First-principles data

- B2AlN3 (space group Cm): revPBE calculated band gap 4.4 eV
- Sn4Pb2Se3Te3 (space group P2/m): DFT-PBEsol calculated band gap 0.0 eV
- MgGeN2 (space group P3m1), +3% uniaxial strain along [0001]: DFT (LDA) calculated band gap 0.3 eV [expt.: MgGeN2 (Pna21): band gap 4.28 eV (film, optical transmittance)]
- AgHgAsTe3 (space group Cc): PBE0@PBE calculated band gap 2.0 eV
- MoSnS4 (space group P-6m2), ε_[0001] = +3%, uniaxial: GW (G0W0@PBE) calculated band gap 0.5 eV
- CoScO3 (space group P4mm), pressure: 3 GPa: PW91 calculated band gap 0.0 eV
- CdGe2I6 (space group P-3m1), sheared by +1.5% between the [11-20] and [1-100] axes: r²SCAN+rVV10 calculated band gap 2.1 eV
- Mg2GeSiN4 (space group Pc): DFT-PBEsol calculated band gap 3.4 eV
- TaWSe4 (space group P-6m2): DFT (LDA) calculated band gap 0.0 eV
- h-boron nitride (space group P63/mmc), pressure: 1 GPa: GW (G0W0@PBE) calculated band gap 4.7 eV [expt.: BN (hexagonal, P63/mmc) at ambient pressure: band gap 6.4 eV (approximate)]
- ordered Hf0.5Zr0.5O2 (space group Pc), (010)-plane biaxial strain: +2.25%, cell clamped out of plane: HSE06@PBE calculated band gap 5.8 eV
- ZnCdMgO3 (space group P3m1): PBE0 calculated band gap 3.2 eV
- bismuth (space group P4/nmm): WC+SOC calculated band gap 0.0 eV [expt.: Bi (phase not stated): band gap 0.8 eV (monolayer, planar honeycomb bonded to SiC(0001), topologically nontrivial gap)]
- AlGaIn2Se6 (space group R3), ε_[11-20] = -1.5%, uniaxial: PBEsol+D3(BJ) calculated band gap 0.0 eV
- NbHfN2 (space group P-6m2), ε_[11-20] = -1%, uniaxial: DFT-PBE calculated band gap 0.0 eV
- Li3PSeS3 (space group Amm2): RPBE calculated band gap 2.5 eV